CsCu2Cl3 (Cmcm), -0.8% biaxial strain in the (001) plane by GLLB-SC -> calculated band gap 4.61 eV [measured: CsCu2Cl3 (Cmcm): optical gap 4.33 eV (film, 90 K, optical absorption)]